Computed values

formula  space group  case  method  remark  result  experimental value
γ-TiH  P4₂/mmc, No. 131  -2.4% equibiaxial strain in (001)  GGA-PBEsol  doubtful: the k-mesh, or the interpolation on it, may be too coarse  N(E) within ~0.2 eV of E_F 0.591 states/eV per atom  -
gold bismuth scandium oxide (Au₂BiScO₄)  P-3m1, No. 164  -1.5% equibiaxial strain in (0001)  r²SCAN  doubtful  lattice constant c 12.60 angstrom  -
zinc-blende CuCl  F-43m  started as R3m  GW (G0W0@PBE)  -  theoretical direct band gap 1.691 eV  band gap 3.4 eV
titanium ruthenium niobium oxide (TiRu₂NbO₈)  Cmmm, No. 65  -  GGA-PBEsol  doubtful: differences from other cells or methods may come from unequal k-meshes, smearings or other settings  highest spin magnetic moment among all atomic sites 0.506 Bohr magnetons  -
gold aluminum oxide (AuAlO₂)  P3m1, No. 156  -  r²SCAN  doubtful  lattice constant c 6.729 angstrom; average distance from the Au site to its 4 nearest neighbors 2.475 angstrom  -
indium gallium aluminum nitride (InGaAl₄N₆)  Cm, No. 8  -2.25% uniaxial deformation along [100]  GGA-PBEsol  -  mean atomic volume 11.3 Å³/atom  -
Al₂B₃N₅  Cm, No. 8  ε_biax = -4.5% in the (001) plane, all other strains zero  GGA-PBE  -  nearest-neighbor distance averaged over all atoms 1.527 angstrom; shortest N–X distance (X in the first shell) 1.445 angstrom; longest N–neighbour distance in the first coordination sphere 1.475 angstrom  -
La-Bi compound La₂Bi  I4/mmm, No. 139  -  rSCAN  -  mean atomic volume 34.4 Å³/atom  -
pyrite-type NiAs2  Pa-3  -  r²SCAN  -  lowest optical-branch frequency at the BZ center (negative for an imaginary mode) 109.5 cm^-1  -
CsLiO  P63/mmc  -  MACE-MPA-0 (machine-learned potential)  -  elastic tensor component C44 14.46 GPa; isotropic Poisson ratio (VRH) 0.263; longitudinal wave speed c_L in a polycrystal 3.661 km s⁻¹; polycrystalline transverse sound velocity 2.077 km s⁻¹; Debye temperature Θ_D from the average sound velocity 261.1 K  -
Be-Ir-Ga-Al compound Be₂Ir₄GaAl  R-3m, No. 166  ε_biax = +1.6% in the (0001) plane, all other strains zero  LDA  -  N(E) within ~0.2 eV of E_F 0.286 states/eV per atom  -
NaMgAs  P4/nmm  -2.25% biaxial strain in the (001) plane, other dimensions held  GGA-PBEsol  doubtful  mean clamped-ion dielectric constant 8.109  -
barium strontium titanium oxide (BaSrTi₂O₆)  Cm, No. 8  -  rigid-ion Morse (force field)  doubtful  lowest optical-branch frequency at the BZ center (negative for an imaginary mode) 117.6 cm^-1  -
ordered Si₀.₅Sn₀.₅  R3m, No. 160  -1.5% uniaxial deformation along [11-20]  revPBE+D3(BJ)  -  N(E) within ~0.2 eV of E_F 0.109 states/eV per atom  -
rhenium manganese oxide (Re₂MnO₆)  P4₂/mnm, No. 136  -  r²SCAN  -  magnetic moment per atom 0.35 Bohr magnetons per atom  -
tantalum niobium phosphide (TaNb₂P₃)  P3m1, No. 156  -  GGA-PBEsol  -  E_form -0.16 eV/atom  -